{"compound": "orthorhombic Al4Zn3La2Mg", "space_group": "C222, orthorhombic", "system": "Ga_Al (site 1 of 3), sublattice concentration 1/12", "method": "DFT-r2SCAN", "mean density of states in a window of roughly ±0.4 eV centred on E_F [states/eV per atom]": 0.313}
{"compound": "monoclinic ZrSc3", "space_group": "C2/m, monoclinic", "method": "DFT-HSE06", "mean density of states in a window of roughly ±0.4 eV centred on E_F [states/eV per atom]": 1.203}
{"compound": "monoclinic CuAu2Pd2", "space_group": "C2/m, monoclinic", "system": "Cd_Pd (next to 7 Au, 3 Cu and 2 Pd), 25% Cd doping", "method": "TPSS", "mean density of states in a window of roughly ±0.4 eV centred on E_F [states/eV per atom]": 0.385}
{"compound": "tetragonal CuAuCa2", "space_group": "P4/mmm, tetragonal", "method": "DFT-r2SCAN", "mean density of states in a window of roughly ±0.4 eV centred on E_F [states/eV per atom]": 0.619}
{"compound": "tetragonal Ga3NiLa", "space_group": "I4mm, tetragonal", "system": "Sn_Ga (6-fold site), sublattice concentration 1/15", "method": "AM05", "mean density of states in a window of roughly ±0.4 eV centred on E_F [states/eV per atom]": 0.469}
{"compound": "orthorhombic Mo8W3Nb", "space_group": "Cmmm, orthorhombic", "system": "vanadium replacing molybdenum (next to 6 Mo and 2 Nb), 12.5% V doping", "method": "DFT-HSE06", "mean density of states in a window of roughly ±0.4 eV centred on E_F [states/eV per atom]": 0.399}
{"compound": "tetragonal IrCr3V4", "space_group": "P4/mmm, tetragonal", "system": "Hf_V, sublattice concentration 1/16", "method": "DFT-PBEsol", "mean density of states in a window of roughly ±0.4 eV centred on E_F [states/eV per atom]": 0.638}
{"compound": "orthorhombic Mo6W5V", "space_group": "Immm, orthorhombic", "method": "DFT-HSE06", "mean density of states in a window of roughly ±0.4 eV centred on E_F [states/eV per atom]": 0.373}
{"compound": "C14 HfMn2", "space_group": "P63/mmc", "system": "Zr substituting for Hf, 1 in 12", "method": "DFT-PBEsol", "mean density of states in a window of roughly ±0.4 eV centred on E_F [states/eV per atom]": 1.266, "DOS spin polarization near E_F [%]": 10.90, "total spin moment per cell [μB]": 8.801, "maximum spin magnetic moment on a single atom [μB]": 0.708}
{"compound": "cubic Co2Rh", "space_group": "Fd-3m, cubic", "system": "Rh_Co^{0}, 24-atom simulation cell", "method": "optPBE-vdW", "mean density of states in a window of roughly ±0.4 eV centred on E_F [states/eV per atom]": 1.273, "DOS spin polarization near E_F [%]": -54.95, "total spin moment per cell [μB]": 35.69, "maximum spin magnetic moment on a single atom [μB]": 1.835}
{"compound": "cubic Sn2Ir", "space_group": "Fm-3m, cubic", "method": "DFT (LDA)", "mean density of states in a window of roughly ±0.4 eV centred on E_F [states/eV per atom]": 0.458}
{"compound": "Mg2LaPd", "space_group": "Cmcm", "system": "Al substituting for Mg, 1 in 12", "method": "r2SCAN+rVV10", "mean density of states in a window of roughly ±0.4 eV centred on E_F [states/eV per atom]": 0.517}
{"compound": "tetragonal RuYSi", "space_group": "P4/nmm, tetragonal", "method": "DFT-PBEsol", "mean density of states in a window of roughly ±0.4 eV centred on E_F [states/eV per atom]": 0.671}
{"compound": "orthorhombic Ti5Ge3", "space_group": "Fmmm, orthorhombic", "system": "V_Ge^{0} (10-fold site), 32-atom simulation cell", "method": "DFT-HSE06", "mean density of states in a window of roughly ±0.4 eV centred on E_F [states/eV per atom]": 0.769}
{"compound": "tetragonal GdB4 (gadolinium tetraboride)", "space_group": "P4/mbm, tetragonal", "system": "Ca_Gd, sublattice concentration 1/8", "method": "DFT-r2SCAN", "mean density of states in a window of roughly ±0.4 eV centred on E_F [states/eV per atom]": 0.129, "DOS spin polarization near E_F [%]": -11.41, "total spin moment per cell [μB]": 49.23, "maximum spin magnetic moment on a single atom [μB]": 7.022}
{"compound": "tetragonal Al3Y5C4", "space_group": "P4/mbm, tetragonal", "system": "B_C (next to 2 Al), 12.5% B doping", "method": "DFT-r2SCAN", "mean density of states in a window of roughly ±0.4 eV centred on E_F [states/eV per atom]": 0.289}
{"compound": "cubic Cu3Pt", "space_group": "Pm-3m, cubic", "system": "Lu_Pt, sublattice concentration 1/8", "method": "r2SCAN+SOC", "mean density of states in a window of roughly ±0.4 eV centred on E_F [states/eV per atom]": 0.374}
{"compound": "trigonal Ru2CaBa3O9", "space_group": "P-3m1, trigonal", "system": "Hf_Ba (site 1 of 2), sublattice concentration 1/6", "method": "DFT-HSE06", "mean density of states in a window of roughly ±0.4 eV centred on E_F [states/eV per atom]": 0.302}
{"compound": "tetragonal ZnLi3Co8Ge4", "space_group": "I4/mmm, tetragonal", "method": "DFT-r2SCAN", "mean density of states in a window of roughly ±0.4 eV centred on E_F [states/eV per atom]": 0.471, "ΔE_mix vs. P4/mmm Co2ZnGe and P4/mmm Co2LiGe [meV/atom]": -33.38}
{"compound": "rhombohedral Ir3VY2", "space_group": "R-3m, rhombohedral", "system": "W_V, sublattice concentration 1/4", "method": "r2SCAN+SOC", "mean density of states in a window of roughly ±0.4 eV centred on E_F [states/eV per atom]": 0.559}
{"compound": "trigonal Al5Ag3", "space_group": "P3m1, trigonal", "system": "Zn_Al (site 6 of 10), 10% Zn doping", "method": "WC", "mean density of states in a window of roughly ±0.4 eV centred on E_F [states/eV per atom]": 0.349}
{"compound": "orthorhombic ZnPtSr2", "space_group": "Amm2, orthorhombic", "system": "Hg_Zn, sublattice concentration 1/6", "method": "OFR2", "mean density of states in a window of roughly ±0.4 eV centred on E_F [states/eV per atom]": 0.557}
{"compound": "Heusler TiCo2Al", "space_group": "Fm-3m", "method": "DFT-r2SCAN", "mean density of states in a window of roughly ±0.4 eV centred on E_F [states/eV per atom]": 0.350, "DOS spin polarization near E_F [%]": 85.14, "maximum spin magnetic moment on a single atom [μB]": 0.807, "measured": "ordered moment = 0.35 μB (for Co)"}
{"compound": "hexagonal Fe5Ge3", "space_group": "P63/mcm, hexagonal", "system": "In_Ge, sublattice concentration 1/12", "method": "HSEsol", "remark": "doubtful: the cells may be in different spin or electronic states, so their differences needn't come from the stated change", "mean density of states in a window of roughly ±0.4 eV centred on E_F [states/eV per atom]": 0.278, "DOS spin polarization near E_F [%]": -11.53, "total spin moment per cell [μB]": 55.3, "maximum spin magnetic moment on a single atom [μB]": 3.222}
{"compound": "hexagonal Mo2W5C7", "space_group": "P-6m2, hexagonal", "system": "Zr_W (site 1 of 3), 6.67% Zr doping", "method": "DFT-HSE06", "mean density of states in a window of roughly ±0.4 eV centred on E_F [states/eV per atom]": 0.166}
{"compound": "karelianite (vanadium trioxide)", "system": "Hf_V, sublattice concentration 1/16", "method": "HSEsol", "remark": "doubtful: the cell isn't fully relaxed", "mean density of states in a window of roughly ±0.4 eV centred on E_F [states/eV per atom]": 0.058, "DOS spin polarization near E_F [%]": 99.56, "total spin moment per cell [μB]": 31, "maximum spin magnetic moment on a single atom [μB]": 1.784}
{"compound": "Pd5Si", "space_group": "Cmcm", "system": "Al substituting for Si, 1 in 6", "method": "DFT-PBEsol", "mean density of states in a window of roughly ±0.4 eV centred on E_F [states/eV per atom]": 0.729}
{"compound": "tetragonal Co2Pt2SiGe", "space_group": "P4mm, tetragonal", "system": "Ga_Si, sublattice concentration 1/4", "method": "r2SCAN+rVV10", "mean density of states in a window of roughly ±0.4 eV centred on E_F [states/eV per atom]": 0.516, "DOS spin polarization near E_F [%]": -57.20, "total spin moment per cell [μB]": 7.642, "maximum spin magnetic moment on a single atom [μB]": 1.478}
{"compound": "cubic Co7Zr4Ge6", "space_group": "Im-3m, cubic", "system": "Co_Zr^{0}, 34-atom simulation cell", "method": "GAM", "remark": "doubtful", "mean density of states in a window of roughly ±0.4 eV centred on E_F [states/eV per atom]": 0.675, "DOS spin polarization near E_F [%]": -21.41, "total spin moment per cell [μB]": 3.069, "maximum spin magnetic moment on a single atom [μB]": 1.837}
{"compound": "Nb3B2", "space_group": "P4/mbm", "system": "Ga substituting for Nb (12-fold site), 1 in 18", "method": "DFT-r2SCAN", "mean density of states in a window of roughly ±0.4 eV centred on E_F [states/eV per atom]": 0.320}
{"compound": "rhombohedral Au2Mn21C6", "space_group": "R3m, rhombohedral", "system": "far configuration", "method": "DFT-r2SCAN", "remark": "doubtful", "mean density of states in a window of roughly ±0.4 eV centred on E_F [states/eV per atom]": 0.840, "DOS spin polarization near E_F [%]": 13.14, "total spin moment per cell [μB]": 22.69, "maximum spin magnetic moment on a single atom [μB]": 3.518}
{"compound": "V2Pt9Ga", "space_group": "P4/mmm", "system": "Ni substituting for Pt (site 1 of 4), 11.1% Ni", "method": "DFT (LDA)", "mean density of states in a window of roughly ±0.4 eV centred on E_F [states/eV per atom]": 0.954, "DOS spin polarization near E_F [%]": 39.90, "total spin moment per cell [μB]": 1.826, "maximum spin magnetic moment on a single atom [μB]": 0.955}